{"formula": "SnGe4SiN8", "sg": "No. 160", "xc": "HSE06@PBE", "calculated smallest direct gap [eV]": 3.212}
{"formula": "CSi3O8", "sg": "No. 65", "xc": "revTPSS", "calculated smallest direct gap [eV]": 2.050}
{"formula": "PbSiO3 (lead metasilicate)", "sg": "No. 221", "case": "strained +6.75% in shear between [001] and [110]", "xc": "HSE06", "calculated smallest direct gap [eV]": 4.235}
{"formula": "CdTiO3", "sg": "Pnma", "xc": "HSEsol", "calculated smallest direct gap [eV]": 3.669, "measured": "band gap = 2.8 eV (powder, diffuse reflectance)"}
{"formula": "BiSbSeTe2", "sg": "No. 160", "case": "P = 1.5 GPa", "xc": "TASK", "calculated smallest direct gap [eV]": 0.409}
{"formula": "Ge2SiN4", "sg": "R3m", "xc": "PBE0@PBE", "calculated smallest direct gap [eV]": 3.890}
{"formula": "wurtzite AlAs", "sg": "P63mc", "xc": "PBEsol0", "calculated smallest direct gap [eV]": 3.039, "measured": "AlAs (zincblende, F-43m): smallest direct gap = 2.95 eV (300 K)"}
{"formula": "GaAl5Sb6", "sg": "No. 6", "xc": "HSE06@PBE", "calculated smallest direct gap [eV]": 1.482}
{"formula": "zinc-blende GaP", "sg": "F-43m", "case": "on the lattice of AlP", "xc": "LDA+SOC", "calculated smallest direct gap [eV]": 1.483, "measured": "unstrained GaP (F-43m): smallest direct gap = 2.78 eV (298 K, at zone centre)"}
{"formula": "PtSn2S6", "sg": "No. 164", "xc": "PBE+D3(BJ)", "calculated smallest direct gap [eV]": 1.462}
{"formula": "InAlN2", "sg": "No. 156", "case": "ε_[0001] = +3%, uniaxial", "xc": "PBE+SOC", "calculated smallest direct gap [eV]": 0.608, "measured": "Al0.5In0.5N (alloy, wurtzite, P63mc): optical gap = 2.56 eV (film, sputtered on sapphire, degenerate n-type 10^20-10^21 cm-3, Burstein-Moss shifted)"}
{"formula": "Ge2PBr", "case": "2D sheet, biaxial strain ε_∥ = +2.4%", "xc": "HSE06", "calculated smallest direct gap [eV]": 1.771}
{"formula": "Cs2SiF6 (cesium hexafluorosilicate)", "sg": "No. 225", "case": "ε_[111] = +2%, uniaxial", "xc": "LDA", "calculated smallest direct gap [eV]": 7.418}
{"formula": "Si2As3PO14", "sg": "No. 1", "case": "+2% equibiaxial strain in (001)", "xc": "PBE", "calculated smallest direct gap [eV]": 2.572}
{"formula": "Ga3TeSeS", "case": "2D sheet, biaxial strain ε_∥ = +1.5%", "xc": "r2SCAN", "calculated smallest direct gap [eV]": 1.986}
{"formula": "Al3Se2S", "case": "2D sheet", "xc": "PBE0@PBE", "calculated smallest direct gap [eV]": 3.411}